VFeSb (F-43m) | r2SCAN | average κ_L at 300 K: 26.53 W/(m·K) | orientation-averaged phonon thermal conductivity at 300 K for isotopically pure material: 26.79 W/(m·K) [observed: thermal conductivity 13 W/(m K) (half-Heusler, 298 K)]
Zn₂BeTe₃ (Cmc2₁, orthorhombic) | r2SCAN (remark: doubtful) | average κ_L at 300 K: 13.74 W/(m·K) | orientation-averaged phonon thermal conductivity at 300 K for isotopically pure material: 14.32 W/(m·K)
Al₂LiNaO₄ (R3̄m, rhombohedral), (2+2) SL | PET-MAD-S 1.6 (machine-learned potential) | average κ_L at 300 K: 16.41 W/(m·K) | phonon thermal conductivity perpendicular to the c-axis at 300 K: 22.26 W/(m·K) | lattice thermal conductivity in the c direction at 300 K: 4.731 W/(m·K) | orientation-averaged phonon thermal conductivity at 300 K for isotopically pure material: 16.74 W/(m·K)
Hg₃SeTe₂ (P6₃mc, hexagonal) | PBEsol (remark: doubtful: two programs disagree under PBEsol; metallic, and in good metals electrons carry most of the heat; the lattice part leaves out scattering by electrons, so may be too high) | average κ_L at 300 K: 0.793 W/(m·K) | lattice thermal conductivity in the c direction at 300 K: 0.828 W/(m·K) | orientation-averaged phonon thermal conductivity at 300 K for isotopically pure material: 0.794 W/(m·K)
fluorite CdF₂, -0.75% axial strain in the [111] direction | PET-MAD-S 1.6 (machine-learned potential) | average κ_L at 300 K: 4.678 W/(m·K) | phonon thermal conductivity perpendicular to the c-axis at 300 K: 4.515 W/(m·K) | lattice thermal conductivity in the c direction at 300 K: 5.005 W/(m·K) | orientation-averaged phonon thermal conductivity at 300 K for isotopically pure material: 4.694 W/(m·K) [observed: unstrained CdF2 (Fm-3m): thermal conductivity 4.3 W/(m K) (300 K), thermal conductivity 4.4 W/(m K) (300 K, steady-state longitudinal heat flow)]
MgCdZnO3 (P3m1), -0.5% biaxial strain in the (0001) plane | PET-MAD-S 1.6 (machine-learned potential) | average κ_L at 300 K: 18.30 W/(m·K) | phonon thermal conductivity perpendicular to the c-axis at 300 K: 22.77 W/(m·K) | lattice thermal conductivity in the c direction at 300 K: 9.380 W/(m·K) | orientation-averaged phonon thermal conductivity at 300 K for isotopically pure material: 19.62 W/(m·K)
ZrMgN₂ (R3̄m, rhombohedral), P = 5 GPa | PET-OMat-S (machine-learned potential) | average κ_L at 300 K: 18.39 W/(m·K) | phonon thermal conductivity perpendicular to the c-axis at 300 K: 20.44 W/(m·K) | lattice thermal conductivity in the c direction at 300 K: 14.28 W/(m·K) | orientation-averaged phonon thermal conductivity at 300 K for isotopically pure material: 19.12 W/(m·K)
Al₅P₂As₂Sb (Imm2, orthorhombic), P = 4 GPa | PET-OMAD-S (machine-learned potential) | average κ_L at 300 K: 19.89 W/(m·K) | orientation-averaged phonon thermal conductivity at 300 K for isotopically pure material: 19.99 W/(m·K)
LiNbO3-type ZnGeO₃ | r2SCAN | average κ_L at 300 K: 11.29 W/(m·K) | phonon thermal conductivity perpendicular to the c-axis at 300 K: 11.10 W/(m·K) | lattice thermal conductivity in the c direction at 300 K: 11.66 W/(m·K) | orientation-averaged phonon thermal conductivity at 300 K for isotopically pure material: 11.52 W/(m·K)
CaNa₂O₂ (P3̄m1, trigonal) | r2SCAN | average κ_L at 300 K: 7.114 W/(m·K) | phonon thermal conductivity perpendicular to the c-axis at 300 K: 7.719 W/(m·K) | lattice thermal conductivity in the c direction at 300 K: 5.904 W/(m·K) | orientation-averaged phonon thermal conductivity at 300 K for isotopically pure material: 7.141 W/(m·K)
Mg₂SSe (I4̄2d, tetragonal), ε_biax = -3% in the (001) plane | PET-OMAD-S+D3(BJ) (machine-learned potential) | average κ_L at 300 K: 6.652 W/(m·K) | phonon thermal conductivity perpendicular to the c-axis at 300 K: 6.765 W/(m·K) | lattice thermal conductivity in the c direction at 300 K: 6.427 W/(m·K) | orientation-averaged phonon thermal conductivity at 300 K for isotopically pure material: 6.828 W/(m·K)
chalcopyrite AlCuS₂ | PET-MAD-S 1.6 (machine-learned potential) | average κ_L at 300 K: 5.274 W/(m·K) | phonon thermal conductivity perpendicular to the c-axis at 300 K: 5.320 W/(m·K) | lattice thermal conductivity in the c direction at 300 K: 5.182 W/(m·K) | orientation-averaged phonon thermal conductivity at 300 K for isotopically pure material: 5.293 W/(m·K)